{"formula": "HfLi2MoO6", "sg": "No. 146", "case": "+1.6% biaxial strain in the (0001) plane", "xc": "PBEsol", "lattice constant a [Å]": 5.298, "lattice constant c [Å]": 14.05, "density [g/cm³]": 5.606, "mean distance to the nearest neighbour [Å]": 1.946, "shortest distance from O to its first shell of neighbours [Å]": 1.830, "longest distance from O to its first shell of neighbours [Å]": 2.112}
{"formula": "CoMn2NiSb2", "sg": "No. 160", "xc": "PBEsol", "lattice constant a [Å]": 4.073, "lattice constant c [Å]": 20.03, "density [g/cm³]": 8.154, "mean distance to the nearest neighbour [Å]": 2.486, "shortest distance from Sb to its first shell of neighbours [Å]": 2.481, "longest distance from Sb to its first shell of neighbours [Å]": 2.519}
{"formula": "rock salt zirconium nitride", "sg": "No. 225", "xc": "PBEsol", "lattice constant a [Å]": 4.552, "density [g/cm³]": 7.410, "mean distance to the nearest neighbour [Å]": 2.276, "shortest distance from Zr to its first shell of neighbours [Å]": 2.276, "longest distance from Zr to its first shell of neighbours [Å]": 2.276, "experiment": "a = 4.6 Å (fcc), density 7.35 g/cm³ (fcc)"}
{"formula": "CoPdPt2Ge2Si2", "sg": "I4mm", "case": "+0.5% biaxial strain in the (001) plane", "xc": "PBEsol", "lattice constant a [Å]": 4.800, "lattice constant c [Å]": 9.873, "density [g/cm³]": 11.05, "mean distance to the nearest neighbour [Å]": 2.408, "shortest distance from Co to its first shell of neighbours [Å]": 2.282, "longest distance from Co to its first shell of neighbours [Å]": 2.519}
{"formula": "PdSe2", "sg": "Pa-3", "case": "-3% uniaxial strain along [111]", "xc": "PBEsol", "lattice constant a [Å]": 6.140, "density [g/cm³]": 7.595, "mean distance to the nearest neighbour [Å]": 2.487, "shortest distance from Pd to its first shell of neighbours [Å]": 2.542, "longest distance from Pd to its first shell of neighbours [Å]": 2.592, "mean transverse strain [%]": 1.147, "experiment": "unstrained PdSe2 (distorted pyrite-type orthorhombic, Pbca): density 6.77 g/cm³"}
{"formula": "Co2LaSi2Y", "sg": "No. 99", "case": "at 4 GPa", "xc": "PBEsol", "lattice constant a [Å]": 3.897, "lattice constant c [Å]": 6.815, "density [g/cm³]": 6.446, "mean distance to the nearest neighbour [Å]": 2.494, "shortest distance from Y to its first shell of neighbours [Å]": 2.854, "longest distance from Y to its first shell of neighbours [Å]": 3.269}
{"formula": "CsCl-type MgPd", "sg": "No. 221", "xc": "PBE", "lattice constant a [Å]": 3.188, "density [g/cm³]": 6.702, "mean distance to the nearest neighbour [Å]": 2.761, "experiment": "a = 3.16 Å (diffraction)"}
{"formula": "Bi4MnReSr2", "sg": "No. 119", "xc": "PBE", "remark": "doubtful", "lattice constant a [Å]": 4.510, "lattice constant c [Å]": 22.73, "density [g/cm³]": 8.995, "mean distance to the nearest neighbour [Å]": 3.056}
{"formula": "HgSTeZn", "sg": "No. 160", "xc": "LDA", "lattice constant a [Å]": 4.192, "lattice constant c [Å]": 20.34, "density [g/cm³]": 6.848, "mean distance to the nearest neighbour [Å]": 2.426}
{"formula": "cesium tin(IV) iodide double perovskite", "case": "+1% uniaxial strain along [111]", "xc": "PBE", "lattice constant a [Å]": 12.07, "density [g/cm³]": 4.329, "mean distance to the nearest neighbour [Å]": 3.209, "shortest distance from Sn to its first shell of neighbours [Å]": 2.911, "longest distance from Sn to its first shell of neighbours [Å]": 2.911, "mean transverse strain [%]": -0.219, "experiment": "unstrained Cs2SnI6 (Fm-3m): a = 11.653 Å (powder, diffraction)"}
{"formula": "GeHfN8Si4", "sg": "No. 82", "xc": "PBE", "lattice constant a [Å]": 6.792, "lattice constant c [Å]": 6.696, "density [g/cm³]": 5.112, "mean distance to the nearest neighbour [Å]": 1.782}
{"formula": "Tb2Hf2Co4Ge7", "sg": "I4/mmm", "xc": "PBE", "lattice constant a [Å]": 13.47, "lattice constant c [Å]": 5.311}
{"formula": "FeLiO4Si", "sg": "No. 62", "xc": "PBE+U", "lattice constant a [Å]": 10.19, "lattice constant b [Å]": 5.857, "lattice constant c [Å]": 4.796}
{"formula": "AlIrRuTi", "sg": "No. 99", "case": "-1% uniaxial strain along [110]", "xc": "PBEsol", "lattice constant a [Å]": 3.028, "lattice constant c [Å]": 6.005, "density [g/cm³]": 11.10, "mean distance to the nearest neighbour [Å]": 2.585, "shortest distance from Al to its first shell of neighbours [Å]": 2.590, "longest distance from Al to its first shell of neighbours [Å]": 3.087}
{"formula": "hcp Cd", "sg": "P63/mmc", "xc": "PBEsol", "lattice constant a [Å]": 2.936, "lattice constant c [Å]": 5.741, "density [g/cm³]": 8.712, "mean distance to the nearest neighbour [Å]": 2.936, "experiment": "a = 2.98, c = 5.62 Å (hexagonal), density 8647 kg/m³ (hexagonal)"}
{"formula": "Re2N", "sg": "P63/mmc", "xc": "PBE", "lattice constant a [Å]": 2.855, "lattice constant c [Å]": 9.858, "density [g/cm³]": 18.44, "mean distance to the nearest neighbour [Å]": 2.177, "experiment": "a = 2.83, c = 9.88 Å (synchrotron powder X-ray diffraction)"}
{"formula": "MgO4Zn3", "sg": "No. 121", "case": "+0.75% biaxial strain in the (001) plane", "xc": "PBE", "lattice constant a [Å]": 4.655, "lattice constant c [Å]": 9.137, "density [g/cm³]": 4.771, "mean distance to the nearest neighbour [Å]": 1.995, "shortest distance from Zn to its first shell of neighbours [Å]": 2.009, "longest distance from Zn to its first shell of neighbours [Å]": 2.009}
{"formula": "AlIn2PSb2", "sg": "No. 8", "case": "+0.8% biaxial strain in the (001) plane", "xc": "PBE", "lattice constant a [Å]": 14.73, "lattice constant b [Å]": 4.440, "lattice constant c [Å]": 12.41, "density [g/cm³]": 4.788, "mean distance to the nearest neighbour [Å]": 2.655, "shortest distance from P to its first shell of neighbours [Å]": 2.443}
{"formula": "CPbSeTi", "sg": "No. 160", "case": "+1.5% biaxial strain in the (0001) plane", "xc": "rev-vdW-DF2", "lattice constant a [Å]": 3.855, "lattice constant c [Å]": 23.37, "density [g/cm³]": 5.730, "mean distance to the nearest neighbour [Å]": 2.168, "shortest distance from Ti to its first shell of neighbours [Å]": 1.848, "longest distance from Ti to its first shell of neighbours [Å]": 1.848}
{"formula": "CaO4Zn3", "sg": "No. 42", "case": "I-4 order", "xc": "r2SCAN", "lattice constant a [Å]": 6.777, "lattice constant b [Å]": 6.781, "lattice constant c [Å]": 9.090, "density [g/cm³]": 4.774, "mean distance to the nearest neighbour [Å]": 2.010}
{"formula": "aluminum monoxycarbide", "sg": "No. 187", "xc": "PBE", "lattice constant a [Å]": 3.474, "lattice constant c [Å]": 4.092, "density [g/cm³]": 3.184, "mean distance to the nearest neighbour [Å]": 2.006, "experiment": "Al2CO (wurtzite, P63mc): density 3.09 g/cm³ (X-ray density)"}
{"formula": "HfSeTe", "sg": "P3m1", "xc": "PBE+D3(BJ)", "lattice constant a [Å]": 3.796, "lattice constant c [Å]": 19.13, "density [g/cm³]": 8.036, "mean distance to the nearest neighbour [Å]": 2.732}
{"formula": "SeSn2Te", "sg": "No. 166", "case": "+4.5% uniaxial strain along [1-100]", "xc": "PBE", "lattice constant a [Å]": 4.550, "lattice constant c [Å]": 42.33, "density [g/cm³]": 5.994, "mean distance to the nearest neighbour [Å]": 3.099, "shortest distance from Sn to its first shell of neighbours [Å]": 3.039, "longest distance from Sn to its first shell of neighbours [Å]": 3.219}
{"formula": "manganese nickel nitride", "sg": "No. 221", "xc": "PBEsol", "lattice constant a [Å]": 3.729, "density [g/cm³]": 7.606, "mean distance to the nearest neighbour [Å]": 2.019, "shortest distance from Mn to its first shell of neighbours [Å]": 1.865, "longest distance from Mn to its first shell of neighbours [Å]": 1.865, "experiment": "a = 3.886 Å (cubic antiperovskite)"}
{"formula": "Al2PSb", "sg": "No. 160", "case": "at 2 GPa", "xc": "PBE", "lattice constant a [Å]": 4.096, "lattice constant c [Å]": 20.20, "density [g/cm³]": 3.508, "mean distance to the nearest neighbour [Å]": 2.445, "shortest distance from Sb to its first shell of neighbours [Å]": 2.584, "longest distance from Sb to its first shell of neighbours [Å]": 2.649}
{"formula": "Au2Bi2PNCl2", "sg": "R3m", "case": "at 1.5 GPa", "xc": "rVV10", "lattice constant a [Å]": 3.957, "lattice constant c [Å]": 42.55, "density [g/cm³]": 8.009, "mean distance to the nearest neighbour [Å]": 2.503}
{"formula": "TaWMo", "sg": "Fmm2", "case": "+1.5% biaxial strain in the (001) plane", "xc": "PBE", "lattice constant a [Å]": 3.259, "lattice constant b [Å]": 4.657, "lattice constant c [Å]": 13.37, "density [g/cm³]": 15.08, "mean distance to the nearest neighbour [Å]": 2.731, "shortest distance from W to its first shell of neighbours [Å]": 2.705}
{"formula": "Hf2IrNbO8", "sg": "No. 35", "case": "+2.4% uniaxial strain along [100]", "xc": "LDA", "lattice constant a [Å]": 6.840, "lattice constant b [Å]": 6.737, "lattice constant c [Å]": 6.134, "density [g/cm³]": 9.048, "mean distance to the nearest neighbour [Å]": 1.996, "shortest distance from Hf to its first shell of neighbours [Å]": 2.019}
{"formula": "Al3CoNiRu", "sg": "No. 156", "xc": "PBE", "lattice constant a [Å]": 4.128, "lattice constant c [Å]": 5.061, "density [g/cm³]": 6.662, "mean distance to the nearest neighbour [Å]": 2.500}
{"formula": "AsCd2I", "sg": "No. 166", "case": "-1% biaxial strain in the (10-10) plane", "xc": "PBEsol", "lattice constant a [Å]": 4.162, "lattice constant c [Å]": 20.80, "density [g/cm³]": 6.881, "mean distance to the nearest neighbour [Å]": 2.849, "shortest distance from I to its first shell of neighbours [Å]": 3.179, "longest distance from I to its first shell of neighbours [Å]": 3.237}
{"formula": "LuScAuGa", "sg": "F-43m", "xc": "PBEsol", "lattice constant a [Å]": 6.831, "density [g/cm³]": 10.14, "mean distance to the nearest neighbour [Å]": 2.958}
{"formula": "rock-salt YbSe", "sg": "Fm-3m", "xc": "PBE", "remark": "doubtful", "lattice constant a [Å]": 5.905, "mean distance to the nearest neighbour [Å]": 2.952, "experiment": "a = 5.934 Å"}